Benchmark for pyrite-type CdS2 (Pa-3)

Lattice constant a: calculated: DFT-PBEsol 6.286 Å; DFT (r2SCAN) 6.349 Å; DFT-PBE 6.404 Å | expt.: 6.303 Å (powder)